Simulation summary

## ZrMnPt₂ in I4̄m2
vdW-DF-C09 results
calculated band gap: 0.00 eV

## Nb2Te in P4/nmm, neutral Nb vacancy (13-fold site), 24-atom cell
r2SCAN+D3(BJ) results
mean outward shift of the defect site's first shell of neighbours: -0.021 Å
largest shift of a host atom: 0.074 Å

## Sc₂InN₃ in Pmmn, (010) surface plane, 9.1 Å film
r2SCAN+D3(BJ)+SOC results
surface energy: 1.48 J/m²

## Hf₃ZrPt₄Ga₂Bi₂ in C2
PET-OMAD-S (machine-learned potential) results
shear modulus (Hill average): 59.30 GPa
Young's modulus (Hill average): 155.6 GPa
highest zone-centre vibration of the computed cell: 225.4 cm⁻¹
energy of mixing from Zr2Pt2GaBi and Hf2Pt2GaBi in the I-42d structure: -0.436 meV/atom
Poisson's ratio (Hill average): 0.312
longitudinal speed of sound in a polycrystal: 4.071 km/s

## ErCrO3 in Pnma
PBEsol results
lattice constant a: 5.487 Å
lattice constant b: 7.453 Å
lattice constant c: 5.187 Å
density: 8.369 g/cm³
mean distance to the nearest neighbour: 2.009 Å
shortest distance between two atoms: 1.943 Å
measured: a = 5.516, b = 7.519, c = 5.223 Å (diffraction, on the paper's own axes)

## SrAuAs in I4₁md, (110) surface plane, 6.2 Å film
r2SCAN results
mean distance to the nearest neighbour: 2.695 Å
distance between the film's outermost nuclei: 4.972 Å
shortest distance between two atoms: 2.451 Å

## BaZrO₃ in I4/mcm, Si_O (4-fold site), 1 in 24
r2SCAN results
net spin moment of the cell: 2 μB
largest spin moment on one atom: 0.743 μB

## Zr₃Ti₂Ag in P4/mmm, (110) surface plane, 10.8 Å film
r2SCAN+SOC results
surface energy: 1.66 J/m²

## L12 CrPt3 in Pm-3m, (111) surface, 6.7 Å film
PBEsol results
mean distance to the nearest neighbour: 2.687 Å
distance between the film's outermost nuclei: 4.423 Å
shortest distance between two atoms: 2.672 Å

## FeRhSe2 in P-4m2, Te substituting for Se, 25% Te
rVV10 results
density of states within about 0.4 eV of the Fermi level: 0.696 states/eV per atom

## Ti3NbRu4 in P4/mmm, (110) surface, 6.5 Å film
r2SCAN+rVV10 results
surface energy: 2.94 J/m²

## Zr₈Cu₂GaPd in P422
r2SCAN results
volume: 19.7 Å³ per atom